Calculated properties

Task: estimate the r2SCAN meta-GGA result for orthorhombic B4 Nb2 Ti1 (space group Immm).
Answer: density 6.45 g/cm³, energy above competing phases 18 meV/atom, cohesive energy 6.99 eV/atom and states at Fermi level 0.18 per eV per atom

Task: estimate the r2SCAN meta-GGA result for cubic C1 Ca3 Te1 (space group Pm-3m).
Answer: net magnetic moment 0.00 μB/atom

Q: What does r2SCAN meta-GGA give for Sr2TaSbO6 (space group C2/m) (remark: without LO-TO splitting)?
A: The highest zone-center phonon frequency is 753 cm-1.

Q: What does GW (G0W0 from r2SCAN) give for TaO2Br (space group Cmcm)?
A: The calculated band gap is 3.63 eV.

Q: What does r2SCAN meta-GGA give for Mg2Pd2Sn (space group R-3m)?
A: The net magnetic moment is 0.00 μB/atom.

Task: estimate the r2SCAN meta-GGA result for trigonal Cu1 Li1 P2 Th1 (space group P-3m1) (temperature: 300).
Answer: lattice thermal conductivity in its best direction at 300 K by the Boltzmann equation in r2SCAN 5.11 W/(m K), lattice thermal conductivity in r2SCAN at 300 K in the worst direction 1.53 W/(m K), ratio of the lattice thermal conductivity in r2SCAN at 300 K in the best direction to that in the worst 3.4, mean lattice thermal conductivity with one isotope of each element at 300 K by the Boltzmann equation in r2SCAN 3.95 W/(m K), mean width of the phonons, as a share of their frequency, in r2SCAN at 300 K 1.5 % and share of the lattice thermal conductivity that is tunnelling between modes at 300 K by the Boltzmann equation in r2SCAN 3 %

Task: estimate the r2SCAN, from the optical spectrum result for tetragonal Pd2 Si2 Th1 (space group I4/mmm).
Answer: plasma energy of the free electrons 4.94 eV

In experiments on SbO2 (C2/c), the volume is 12.66 Å³/atom (diffraction).
Task: estimate the r2SCAN meta-GGA result for β-SbO2 (space group C2/c).
Answer: volume 12.9 Å³/atom

In experiments on Cu2Se (phase not stated), the band gap is 1.2 eV (possibly direct).
Task: estimate the r2SCAN meta-GGA result for tetragonal dicopper selenide (space group P4<sub>3</sub>2<sub>1</sub>2).
Answer: calculated band gap 0.58 eV

Task: estimate the r2SCAN meta-GGA result for RbNa2AgO2 (space group Pnnm).
Answer: net magnetic moment 0.00 μB/atom

Task: estimate the r2SCAN meta-GGA result for W3P (space group I-42m).
Answer: root-mean-square Fermi velocity 2.81 10⁵ m/s

Task: estimate the GW (G0W0 from r2SCAN) result for hexagonal Cs1 La1 O2 (space group P6<sub>3</sub>/mmc).
Answer: calculated band gap 4.71 eV

Q: What does r2SCAN+rVV10 give for Li2MgI4 (space group I-42m)?
A: The density is 3.65 g/cm³, the energy above competing phases is 33 meV/atom and the cohesive energy is 2.83 eV/atom.

Task: estimate the HSE06 hybrid DFT result for rhombohedral Hg1 Pb4 Te5 (space group R-3m).
Answer: calculated least direct gap 1.04 eV

Q: What does r2SCAN+rVV10 give for tetragonal Ag1 K1 O1 (space group I4/mmm)?
A: The formation energy is -0.89 eV/atom.

Task: estimate the r2SCAN meta-GGA result for B2 YRh (space group Pm-3m).
Answer: density 7.99 g/cm³, energy above competing phases -81 meV/atom, cohesive energy 5.65 eV/atom and states at Fermi level 0.44 per eV per atom

Task: estimate the r2SCAN+rVV10 result for orthorhombic Al2 Cu1 K1 Se4 (space group Ama2).
Answer: holes' distance to the next band at their edge 0.85 eV, electrons' least distance to the next band, among the states near their edge 0.40 eV and holes' least distance to the next band, among the states near their edge 0.52 eV

Task: estimate the r2SCAN+rVV10 result for Ti2AlB2 (space group P-6m2).
Answer: net magnetic moment 0.00 μB/atom

Task: estimate the r2SCAN, for one domain at 0 K result for hexagonal Cs2 Mo3 O12 Se1 (space group P6<sub>3</sub>).
Answer: size of the longitudinal piezoelectric coefficient d along c 14.2 pC/N

Task: estimate the r2SCAN meta-GGA result for Nb<sub>2</sub>CS MAX phase.
Answer: spin polarisation of the current, negative for the minority spin 0.0 %, lowest plasma frequency of any direction 2.92 eV, highest plasma frequency of any direction 5.69 eV, resistivity times mean free path 11.8 10⁻¹⁶ Ω m², product of resistivity and mean free path along the best axis 9.2 10⁻¹⁶ Ω m² and resistivity times mean free path, along the worst axis 27.8 10⁻¹⁶ Ω m²

Q: What does r2SCAN meta-GGA give for NaSbSe2 (space group Fd-3m)?
A: The formation energy is -0.72 eV/atom.

Q: What does r2SCAN+rVV10 give for orthorhombic C7 Re2 Sc5 (space group Cmmm)?
A: The net magnetic moment is 0.00 μB/atom.

Q: What does r2SCAN+rVV10, for the best-conducting or the mean polarisation give for BaHgIn3 (space group I4mm)?
A: The energy of the lowest plasmon for the best-conducting or the mean polarisation is 9.82 eV.

Q: What does r2SCAN meta-GGA give for Li2PtP (space group R3m)?
A: The plasma energy in r2SCAN is 5.91 eV, the resistivity at 300 K of a square wire 8 nm wide in r2SCAN is 20.5 μΩ cm, the phonon-limited resistivity at 77 K by Ziman's formula in r2SCAN is 3.36 μΩ cm, the rise of the phonon-limited resistivity with temperature at 300 K in r2SCAN is 0.368 % per K, the Drude lifetime of the electrons at 300 K in r2SCAN is 7.1 fs and the ratio of the highest to the lowest resistivity by direction is 26.26.